According to r2SCAN-L, trigonal Li₂SnSTe₂ in P3m1 has a computed band gap of 0.00 eV.
According to r2SCAN, Ti3Co13 in P-6m2 (at 8 GPa) (remark: doubtful) has a volume of 11.0 Å³/atom.
At the HSE06 level, orthorhombic InSbO₄ in Cmcm shows an elastic Debye temperature of 316.9 K.
According to MACE-MPA-0 (machine-learned potential), orthorhombic V₆MnCo in Cmmm (under an applied pressure of 2.5 GPa) has a volume of 12.5 Å³/atom.
According to HSE06, tetragonal HfSiC₂ in P4̄m2 (remark: without LO-TO splitting) has a highest zone-center phonon frequency of 778 cm-1.
According to GLLB-SC, rhombohedral Na₂InBiI₆ in R3 ((0001)-plane biaxial strain: +0.5%) has a hole mass (harmonic mean over directions) of 0.517 m_e.
At the AM05 level, rhombohedral PdAuSn₆ in R3̄ shows a density of states within about 0.2 eV of the Fermi level of 0.444 states/eV per atom.
At the r2SCAN level, CoS in P42/mmc (remark: doubtful) shows a density of states within about 0.2 eV of the Fermi level of 0.989 states/eV per atom and a mean Fermi velocity of 2.531 10⁵ m/s.
At the MS-PBEl level, monoclinic VMo₂S₄ in C2/m shows a density of states within about 0.2 eV of the Fermi level of 0.322 states/eV per atom, a spin polarisation near the Fermi level of 26.89 % and a largest spin moment on one atom of 2.260 μB.
According to PBEsol, rhombohedral Ag₃Mn₃VS₈ in R3̄m has a net magnetic moment of 0.79 μB/atom.
According to N12, tetragonal UAsSe in P4/nmm has a net magnetic moment of 0.81 μB/atom. As measured, it has a saturation moment per atom of 0.43 μB (4.2 K, spontaneous moment from easy-axis magnetisation).
At the SG4 level, trigonal YLuAl₂O₆ in P3̄m1 shows a volume of 11.5 Å³/atom.
According to LDA, tetragonal Ni₂GeSi in P4/nmm ((001)-plane biaxial strain: -1.5%) has a computed band gap of 0.00 eV.
At the r2SCAN-L level, Sc4GeSe3 in P2/c shows a density of states within about 0.4 eV of the Fermi level of 0.463 states/eV per atom.
According to BEEF-vdW, corundum-type In₂S₃ ([112̄0]–[11̄00] shear strain: +1.8%) has a computed band gap of 0.58 eV. As measured, unstrained In2S3 (β, I41/amd) has a band gap of 2.0 eV.
According to r2SCAN+rVV10, trigonal VMo₂TaS₈ in P3m1 has a volume of 18.4 Å³/atom.